According to PBEsol+DMFT at 600 K, paramagnetic, Ba₂MnO₄F₂·H₂O in P4̄2₁m (double counting: following, kelvin: 600) has a gap of the paramagnet by DMFT of 0.0 eV, a mass enhancement by DMFT of 1.8, an electronic heat capacity coefficient γ by DMFT, per formula unit of 67.9 mJ/(mol K²), a paramagnet's largest lasting local moment along one axis by DMFT of 1.0 μB and a largest instantaneous local moment along one axis by DMFT of 1.93 μB. According to PBEsol+DMFT at 600 K, paramagnetic, Li₂FeO₃ in C2/m (double counting: following, kelvin: 600) has a gap of the paramagnet by DMFT of 0.9 eV, a paramagnet's largest lasting local moment along one axis by DMFT of 3.8 μB and a largest instantaneous local moment along one axis by DMFT of 3.92 μB. At the PBEsol+DMFT at 600 K, paramagnetic level, BaMn2O3 in Immm (double counting: following, kelvin: 600) shows a gap of the paramagnet by DMFT of 2.6 eV, a paramagnet's largest lasting local moment along one axis by DMFT of 4.8 μB and a largest instantaneous local moment along one axis by DMFT of 4.83 μB. According to PBEsol+DMFT at 600 K, paramagnetic, manganese sesquioxide (Mn₂O₃) in R3̄ (double counting: following, kelvin: 600) (remark: probably too wide) has a gap of the paramagnet by DMFT of 2.7 eV. Measurements on Mn2O3 (ζ, perovskite, P-1) find a band gap of 0.45 eV (direct). According to PBEsol+DMFT at 600 K, paramagnetic, potassium tetrachlorochromate(II) (K₂CrCl₄) in P4/mmm (double counting: following, kelvin: 600) has a gap of the paramagnet by DMFT of 2.1 eV, a paramagnet's largest lasting local moment along one axis by DMFT of 4.0 μB and a largest instantaneous local moment along one axis by DMFT of 4.03 μB. At the PBEsol+DMFT at 600 K, paramagnetic level, Fe2RuO3Cl4 in Immm (double counting: following, kelvin: 600) shows a gap of the paramagnet by DMFT of 0.0 eV, a paramagnet's largest lasting local moment along one axis by DMFT of 4.7 μB and a largest instantaneous local moment along one axis by DMFT of 4.75 μB. According to PBEsol+DMFT at 600 K, paramagnetic, rhombohedral chromium(III) chloride (double counting: following, kelvin: 600) has a gap of the paramagnet by DMFT of 1.8 eV, a paramagnet's largest lasting local moment along one axis by DMFT of 3.0 μB and a largest instantaneous local moment along one axis by DMFT of 3.21 μB. Experimentally, CrCl3 (R-3) has an optical gap of 1.76 eV (single crystal, low-temperature absorbance). According to PBEsol+DMFT at 600 K, paramagnetic, Sr2MgMn2P2O2 in I4/mmm (double counting: following, kelvin: 600) has a gap of the paramagnet by DMFT of 0.9 eV, a paramagnet's largest lasting local moment along one axis by DMFT of 4.4 μB and a largest instantaneous local moment along one axis by DMFT of 4.48 μB. According to PBEsol+DMFT at 600 K, paramagnetic, BeMnSiO₄ in I4̄ (double counting: following, kelvin: 600) has a gap of the paramagnet by DMFT of 5.4 eV, a paramagnet's largest lasting local moment along one axis by DMFT of 4.9 μB and a largest instantaneous local moment along one axis by DMFT of 4.87 μB. According to PBEsol+DMFT at 600 K, paramagnetic, CoO in P63/mmc (double counting: following, kelvin: 600) has a gap of the paramagnet by DMFT of 3.4 eV, a paramagnet's largest lasting local moment along one axis by DMFT of 2.9 μB and a largest instantaneous local moment along one axis by DMFT of 2.89 μB. According to PBEsol+DMFT at 600 K, paramagnetic, Sr₇Mn₇O₁₉ in P2/m (double counting: following, kelvin: 600) has a gap of the paramagnet by DMFT of 1.2 eV, a paramagnet's largest lasting local moment along one axis by DMFT of 3.8 μB and a largest instantaneous local moment along one axis by DMFT of 3.93 μB. At the PBEsol+DMFT at 600 K, paramagnetic level, LiTiP₂S₆ in C2 (double counting: following, kelvin: 600) shows a gap of the paramagnet by DMFT of 0.3 eV, a paramagnet's largest lasting local moment along one axis by DMFT of 1.0 μB and a largest instantaneous local moment along one axis by DMFT of 1.50 μB.